Formula  Space group  System  experimental value  Method  Remark  Result
tetragonal CuAsO₄  I4̄, No. 82  -  -  PBEsol  -  lowest ω_opt(Γ) (< 0 if imaginary) 187.3 cm^-1
monoclinic Cu₂CdGeSe₃Te  Cm, No. 8  +1% axial strain in the [010] direction  -  MACE-MPA-0 (machine-learned potential)  -  total energy per atom referenced to zero strain 0.392 meV/atom; axial stress under uniaxial loading (tensile positive) 0.496 GPa
tetragonal AgAlSiTe₄  I4̄, No. 82  -  -  r²SCAN  -  enthalpy of formation -0.30 eV per atom
monoclinic HgBeZn₂S₂Se₂  P2, No. 3  -  -  HSE06  -  average volume per atom 21.2 Å^3/atom
orthorhombic ordered Mg₀.₈Hg₀.₂Se₀.₂Te₀.₈  Imm2, No. 44  -  -  LDA  doubtful: it includes the strain energy of another functional's geometry  enthalpy of formation -0.73 eV per atom
trigonal LiBiF₆  P312, No. 149  -  LiBiF6 (R-3): volume = 13.55 Å³/atom (diffraction)  PET-MAD-S 1.6 (machine-learned potential)  -  average volume per atom 13.0 Å^3/atom
trigonal MoSi₃C₄  P3m1, No. 156  -  -  RPA@r²SCAN  -  enthalpy of formation 0.00 eV per atom
orthorhombic CdSiP₂  Pna2₁, No. 33  using the ZnSiP₂ cell parameters  -  PBEsol  -  lowest ω_opt(Γ) (< 0 if imaginary) 37.56 cm^-1
Ca2AuCu  Fm-3m  -  -  SevenNet-l3i5 (machine-learned potential)  without LO-TO splitting  top zone-centre optical mode 188 cm^-1
orthorhombic Mo₃Ag  Immm, No. 71  -  -  r²SCAN  -  density of states within about 0.2 eV of the Fermi energy 0.767 states/eV per atom; mean Fermi velocity ⟨v_F⟩ 4.168 10⁵ m/s; isotropically averaged Drude plasma energy 5.290 eV; ρ × λ (directional average) 8.530 10⁻¹⁶ Ω m²
monoclinic Cu₅Sb  C2/m, No. 12  -  -  PET-MAD-S 1.6 (machine-learned potential)  -  average volume per atom 13.4 Å^3/atom
MgBePb2P2As2  P1  -  -  SG4  -  Hill shear modulus 25.30 GPa; E_VRH 66.12 GPa; maximum zone-centre phonon frequency ω_max of the modelled cell 573.4 cm^-1; Poisson's ratio (Voigt–Reuss–Hill average) 0.306; polycrystalline P-wave velocity 4.008 km/s; shear sound speed (polycrystalline) 2.117 km/s
Pb3Bi2Te6  R-3m  -  -  LDA  -  theoretical electronic band gap 0.40 eV
Ag2PS3  Imm2  -  -  PBEsol  -  Debye temperature from elastic constants 235.2 K
SrLaNaSSe2  Cmcm  on the lattice of SrLaAgSSe2  -  SOGGA  -  theoretical minimum direct energy gap 1.958 eV
cubic LiCo₂Si  Fm3̄m, No. 225  using the MnCo₂Si cell parameters  -  r²SCAN-L  -  density of states within about 0.2 eV of the Fermi energy 0.529 states/eV per atom; mean Fermi velocity ⟨v_F⟩ 4.177 10⁵ m/s; maximum local spin moment 0.005 Bohr magnetons